Computed values

When ScCu2InO4 in #12 (+2% (010) biaxial strain) is calculated with PBEsol+U, the atomic volume is 14 Å3/atom.
We ran GFN1-xTB (tight binding) on TiS2 in #164 (uniaxial [1-100] strain of -1.2%) (remark: doubtful: it relaxed to a cell whose proportions differ from the given one's by over 8%) and found that its atomic volume is 17 Å3/atom. Measurements on unstrained TiS2 (P-3m1) find a volume of 19.14 Å³/atom (diffraction).
When SrLaCuO4 in #63 is calculated with DFT-r2SCAN, the atomic volume is 13 Å3/atom.
We ran DFT-PBEsol on In3Ga2AlN6 in #156 (uniaxial [0001] strain of +0.5%) and found that its atomic volume is 13 Å3/atom.
We ran SevenNet-0 (machine-learned potential) on VCo2NiSi2 in #26 (+2.4% (001) biaxial strain) and found that its atomic volume is 12 Å3/atom.
When γ-Ni is calculated with DFT (LDA), the atomic volume is 10 Å3/atom. Experimentally, it has a volume of 10.94 Å³/atom (diffraction).
We ran DFT-r2SCAN on ZrTa5C6 in #164 and found that its atomic volume is 11 Å3/atom.
We ran PET-MAD-S 1.6 (machine-learned potential) on PdS in #194 and found that its atomic volume is 16 Å3/atom. Experimentally, PdS (P42/m) has a volume of 17.07 Å³/atom (diffraction).